[r2SCAN] Tl2PdF3Br (Amm2, no. 38): cell volume per atom = 21.9 Å³/atom
[OFR2] Nb2Co4AlGa (P4/mmm), P4/mmm order with 100% unlike pairs: DOS within ~0.4 eV of EF = 0.289 states/eV per atom, spin polarization near the Fermi level = 86.32 %, max. atomic spin moment ms = 1.057 Bohr magnetons
[r2SCAN+D3(BJ)] C3H6Te (P2_1/c, no. 14): cell volume per atom = 11.1 Å³/atom
[r2SCAN+SOC] niobium tin platinum telluride NbSnPtTe6 (R3, no. 146), under biaxial strain of +2% in the (0001) plane: DOS within ~0.2 eV of EF = 0.411 states/eV per atom
[N12] Ti5Mo3C2N2 (C2, no. 5): DOS within ~0.4 eV of EF = 0.664 states/eV per atom
[MACE-MPA-0 (machine-learned potential)] intermetallic Nb2AgCo3 (R-3m, no. 166) (remark: without LO-TO splitting): highest-frequency Γ mode without LO–TO splitting = 315 cm^-1
[MACE-MPA-0 (machine-learned potential)] intermetallic IrPtAg2Al4 (P4mm, no. 99), +1.5% [100] uniaxial strain: energy difference ΔE with respect to the unstrained lattice = 0.874 meV/atom, σ_uniaxial (tensile > 0) = 1.144 GPa
[MS-B86bl] intermetallic PtSn4 (Ccce, no. 68): cell volume per atom = 23.7 Å³/atom [measured: volume = 23.39 Å³/atom (diffraction)]
[r2SCAN+D3(BJ)] tantalum tungsten molybdenum sulfide TaWMo2S8 (Cm, no. 8), under biaxial strain of -1.2% in the (100) plane: lattice parameter a = 25.14 angstrom, lattice parameter b = 3.175 angstrom, lattice parameter c = 5.502 angstrom, density ρ = 6.303 g/cm³, ⟨dNN⟩ = 2.403 angstrom, shortest Ta–neighbor distance in the first coordination shell = 2.423 angstrom
[HSE06+D3] gamma-gallium monoselenide (R3m, no. 160), ε = +2.4% along [1-100], all other strain components zero: ⟨dNN⟩ = 2.458 angstrom, shortest Se–neighbor distance in the first coordination shell = 2.465 angstrom, longest Se bond length in the first coordination shell = 2.482 angstrom
[HSE06] intermetallic Pt3Cu3Al2 (Pmmm, no. 47): DOS within ~0.2 eV of EF = 0.183 states/eV per atom
[r2SCAN] intermetallic Ti5Mg2 (C2/m, no. 12), +0.75% [010] uniaxial strain: cell volume per atom = 18.2 Å³/atom
[r2SCAN] intermetallic Zr4CoNi (I422, no. 97): lattice parameter a = 6.384 angstrom, lattice parameter c = 5.366 angstrom, density ρ = 7.326 g/cm³, ⟨dNN⟩ = 2.714 angstrom
[HSE06] InAl4As4Sb (I-4m2, no. 119), under biaxial strain of +1.6% in the (001) plane: computed band gap = 1.60 eV
[MACE-MPA-0 (machine-learned potential)] AgVI4 (C2): bulk modulus K = 4 GPa
[LDA] CsMnVF6 (P312): magnetic moment per atom = 0.78 Bohr magnetons per atom
[r2SCAN] TaNbPd6 (P-6m2): lattice parameter a = 5.507 angstrom, lattice parameter c = 4.648 angstrom, density ρ = 12.41 g/cm³, ⟨dNN⟩ = 2.736 angstrom, shortest Pd–neighbor distance in the first coordination shell = 2.729 angstrom, longest Pd bond length in the first coordination shell = 2.823 angstrom
[PBEsol+DMFT] intermetallic MnRh2Al4 (R-3m, no. 166): computed band gap = 0.00 eV
[r2SCAN+D3(BJ)] SnSeHBr (R3m): density ρ = 5.811 g/cm³, ⟨dNN⟩ = 2.468 angstrom, lattice parameter a = 3.674 angstrom, average distance from the Sn site to its 3 nearest neighbors = 2.149 angstrom
[r2SCAN] cadmium beryllium mercury telluride CdBe2HgTe4 (I-42m, no. 121): computed Eg^dir = 1.555 eV
[r2SCAN] As3N5 (C2/c, no. 15), pressurized to 15 GPa: me* = 0.31 m_0
[rev-vdW-DF2] Sc2Te3 (Fmm2): cell volume per atom = 30.0 Å³/atom [measured: Sc2Te3 (Fddd): volume = 29.41 Å³/atom (298 K, diffraction)]
[MEAM (force field)] Pt2Al (Pmma), -1.5% biaxial strain in the (001) plane: cell volume per atom = 14.3 Å³/atom
[r2SCAN] Ni3Ag3Sn2 (P4mm), -2.4% biaxial strain in the (001) plane: DOS within ~0.2 eV of EF = 0.563 states/eV per atom, half-trace of the in-plane stress tensor (compression negative) = -0.565 GPa